Calculated properties

- AlNi₂Hf₂ (space group P4/mbm): PET-MAD-S 1.6 (machine-learned potential) average volume per atom 15.8 Å³/atom
- orthorhombic PbBaO₃, started as Imma: MACE-MPA-0 (machine-learned potential) average volume per atom 16.4 Å³/atom [observed: volume 15.44 Å³/atom (diffraction)]
- TaSiC₂ (space group R3m): DFT-PBE average volume per atom 12.4 Å³/atom
- SnSiS2Se2 (space group P2/m): rev-vdW-DF2 average volume per atom 23.0 Å³/atom
- Zr₂S₃Se (space group Imm2): MACE-MPA-0 (machine-learned potential) average volume per atom 25.1 Å³/atom
- Pd (space group Fm-3m), -1% biaxial strain in the (001) plane: DFT-PBEsol average volume per atom 14.5 Å³/atom [observed: unstrained Pd (Fm-3m): volume 14.71 Å³/atom (diffraction)]
- In₃O₄Br (space group P4/mmm), at 16 GPa: DFT-PBEsol average volume per atom 13.1 Å³/atom
- Ti₃SiO₈ (space group P2/m): GFN1-xTB (tight binding) average volume per atom 9.0 Å³/atom
- LaNaS₂ (space group R3̄m), at 4.5 GPa: PBE+D3 average volume per atom 23.1 Å³/atom
- Zn₂CuAs₂O₈ (space group P1̄), +2.25% biaxial strain in the (010) plane: DFT-PBEsol average volume per atom 12.4 Å³/atom [observed: unstrained Zn2CuAs2O8 (P-1): volume 12.04 Å³/atom (diffraction)]
- SnGeSi₂S₈ (space group P3): MACE-MPA-0 (machine-learned potential) average volume per atom 33.3 Å³/atom
- rhombohedral TiBaO₃ (space group R3m): DFT-PBEsol average volume per atom 12.8 Å³/atom [observed: volume 12.83 Å³/atom (diffraction)]
- cubic SrF₂ (space group Fm3̄m), at 8 GPa: PBE+D4 average volume per atom 15.1 Å³/atom [observed: SrF2 (Fm-3m) at ambient pressure: volume 15.54 Å³/atom (diffraction)]
- Cd₂PI (space group R3m), +1% uniaxial strain along [1-100]: PET-OMat-S (machine-learned potential) average volume per atom 34.0 Å³/atom
- Mn2AsBr (space group P3m1), at 1 GPa: DFT (LDA) average volume per atom 19.9 Å³/atom
- Ta₂SiGe (space group Pmmm): DFT-PBE average volume per atom 16.4 Å³/atom
- TaBaO₃ (space group Pm3̄m): SCAN average volume per atom 13.7 Å³/atom
- La₂CaSe₄ (space group I4̄2d): DFT-PBEsol average volume per atom 25.3 Å³/atom
- ScPb2NbO6 (space group Amm2), -1% biaxial strain in the (001) plane: DFT-PBEsol average volume per atom 13.6 Å³/atom
- Mo₃NbC₂N₂ (space group Pmm2): DFT-PBEsol average volume per atom 10.2 Å³/atom
- CSi₁₁ (space group Cm): DFT-PBE average volume per atom 18.5 Å³/atom
- CoCrO3 (space group R32): DFT-PBE average volume per atom 9.2 Å³/atom
- Ga₂YN₃ (space group Immm): rev-vdW-DF2 average volume per atom 11.6 Å³/atom
- Re₂O₄Cl₅ (space group P1): rev-vdW-DF2 average volume per atom 21.8 Å³/atom [observed: volume 22.82 Å³/atom (diffraction)]